Simulation summary

Compound  Space group  System  Functional  Remark  Calculated band gap [eV]  experiment
Ba2Ta2O7  Fd-3m  on the lattice of Sr2Ta2O7  HSE06@PBE  -  2.64  -
cubic ZrO2  -  -  HSE06@PBE  -  5.32  band gap 5.8 eV (cubic fluorite, indirect)
orthorhombic Ti2CoAl3  Pmm2, #25  -  DFT (r2SCAN)  -  0.00  -
trigonal HfSSe  P3m1, #156  (0001) biaxial strain, ε = +1%  GW (G0W0@PBE)  -  1.47  -
rhombohedral TaNbCo4  R-3m, #166  under biaxial strain of +4.5% in the (0001) plane, other dimensions fixed  AM05  -  0.00  -
fcc Pm  -  -  optB88-vdW  -  0.00  Pm (phase not stated): band gap 0 eV (metallic, no gap)
tetragonal InGa2YN4  P-42m, #111  -  GW (G0W0@PBE)  -  1.64  -
Cd2SSe  P3m1  +0.5% biaxial strain in the (0001) plane  HSE06@PBE  -  1.45  -
zincblende CdTe  -  under biaxial strain of -3% in the (001) plane, other dimensions fixed  PW91  -  0.76  unstrained CdTe (β, F-43m): band gap 1.44 eV (300 K)
rhombohedral Li2TaSbO6  R3, #146  applied [0001]–[11-20] shear of +3%  HSE06@PBE  -  4.86  -
orthorhombic Rb2Ag8Te3Se3  Pmm2, #25  -  DFT (r2SCAN)  -  0.00  -
hexagonal WSSe  P-6m2, #187  -  DFT (PBE)  -  0.83  WSSe (P3m1): optical gap 1.84 eV (film, 1 layer, photoluminescence band centre)
monoclinic CuP2  P21/c, #14  applied [010]–[001] shear of +1.5%  DFT (PBE)  -  0.83  unstrained CuP2 (P21/c): band gap 1.51 eV (optical absorption edge at room temperature)
orthorhombic Nb2O5  Pmmn, #59  under biaxial strain of +2.25% in the (010) plane, other dimensions fixed  HSE06@PBE  -  4.29  unstrained Nb2O5 (phase not stated): band gap 3.4 eV (approximate)
trigonal Zn2SeTe  P3m1, #156  -  HSE06@PBE  -  1.22  ZnSe0.5Te0.5 (alloy, F-43m): band gap 2.3 eV
L12 Pd3Fe  -  (001) biaxial strain, ε = +1.2%  DFT (PBEsol)  -  0.00  unstrained Pd3Fe (Pm-3m): band gap 0 eV (a metal, no gap)
monoclinic ScInN2  C2/m, #12  applied [001]–[010] shear of +0.75%  DFT (PBEsol)  -  1.44  -
rhombohedral Sb3AsSe3  R3m, #160  -  PBE+D3(BJ)  -  0.76  -
YbS  Fm-3m  on the lattice of YbSe  HSE06+SOC  -  0.95  unstrained YbS (Fm-3m): band gap 1.3 eV
wurtzite GaN  -  -  GW (G0W0@PBE)  -  2.82  band gap 3.5 eV (wurtzite, 300 K)
monoclinic Zn10SSe8Te  Cm, #8  -  TPSS  -  1.19  -
MnGaSe2Br  P2/m  -  DFT-LDA  not the ground state  0.00  -
Ti4AlGeC2  P-6m2  +2.4% biaxial strain in the (0001) plane, other dimensions held  DFT (PBE)  -  0.00  -
monoclinic Cs2AlGaS4  C2, #5  under biaxial strain of +2.4% in the (001) plane, other dimensions fixed  HSE06@PBE  -  4.18  -